First-principles data

gamma-AgI, started as zinc blende; PBE; computed band gap: 1.33 eV [experiment: band gap 2.8 eV (zincblende)]
Ni3SeO6 [R3], +1% biaxial strain in the (10-10) plane; r2SCAN (remark: not the ground state); computed band gap: 0.17 eV
trigonal LaAlO3 [P3m1, No. 156]; SCAN; computed band gap: 2.99 eV [experiment: LaAlO3 (perovskite): band gap 5.6 eV (d-state bandgap)]
trigonal Ge2SbGaTe5 [P3m1, No. 156], -1.5% biaxial strain in the (0001) plane; LDA+SOC; computed band gap: 0.00 eV
BaSrHf2O6 [Fm-3m], -2.4% biaxial strain in the (001) plane; HSE06@PBE; computed band gap: 5.41 eV
cubic Zr4Co7Ge6 [Im-3m, No. 229], +1% uniaxial strain along [110], other dimensions held; PBE; computed band gap: 0.00 eV
montroydite (HgO); GW (G0W0@PBE); computed band gap: 2.09 eV [experiment: band gap 2.2 eV (at an unstated temperature)]
A-type Lu2O3 [P-3m1, No. 164], +0.75% biaxial strain in the (0001) plane; PBEsol; computed band gap: 3.75 eV [experiment: unstrained Lu2O3 (Ia-3): band gap 5.5 eV]
rhombohedral ordered Ge0.5Si0.5C [R3m, No. 160]; BLYP; computed band gap: 1.74 eV
InGaS3 [R3c], -3% biaxial strain in the (0001) plane; LDA; computed band gap: 0.20 eV [experiment: unstrained InGaS3 (P61): band gap 2.73 eV (imaging spectroscopic ellipsometry)]
trigonal ordered AlP0.5As0.5 [P3m1, No. 156]; HSE06@PBE; computed band gap: 2.40 eV
hexagonal ordered In0.5Ga0.5O [P-6m2, No. 187]; PBE+D3(BJ) (remark: doubtful: the gap is so narrow that the bands may be crossed or inverted); computed band gap: 0.03 eV
rhombohedral B5P3As2 [R3m, No. 160], +3% uniaxial strain along [0001]; LDA; computed band gap: 0.94 eV
orthorhombic W2F5 [Imma, No. 74]; HSE06 (remark: doubtful: a missing or small moment may come from starting with too little spin, or none); computed band gap: 0.00 eV
HgZnS2 [P3m1]; HSE06@PBE; computed band gap: 1.30 eV
wurtzite ZnO [P63mc]; GW (G0W0@PBE); computed band gap: 2.02 eV [experiment: band gap 3.37 eV (wurtzite)]
trigonal Ca2NH [P-3m1, No. 164], +3% shear strain between [11-20] and [1-100]; HSE06@PBE; computed band gap: 2.66 eV
trigonal TiO2 [P3_221, No. 154], +1.2% biaxial strain in the (11-20) plane; HSE06; computed band gap: 5.03 eV [experiment: unstrained TiO2 (phase not stated): band gap 3.03 eV (0 K)]
PTaF8 [Cmmm]; PBE0@PBE; computed band gap: 4.70 eV
monoclinic Ga2TiO5 [C2/c, No. 15], +0.8% uniaxial strain along [010]; PBE0; computed band gap: 4.69 eV
tetragonal Hf2ZrNb2N5 [I4mm, No. 107]; LDA; computed band gap: 0.00 eV
rhombohedral ordered Ga0.2Al0.8N [R3m, No. 160]; HSE06; computed band gap: 4.13 eV
orthorhombic SnO [Cmc2_1, No. 36]; HSE06@PBE; computed band gap: 2.09 eV [experiment: SnO (P4/nmm): band gap 0.7 eV (indirect, approximate)]
skippenite (Bi2Se2Te) [R-3m]; HSE03; computed band gap: 0.87 eV [experiment: Bi2Se2Te (alloy, R-3m): band gap 0.25 eV (ARPES at 10-80 K)]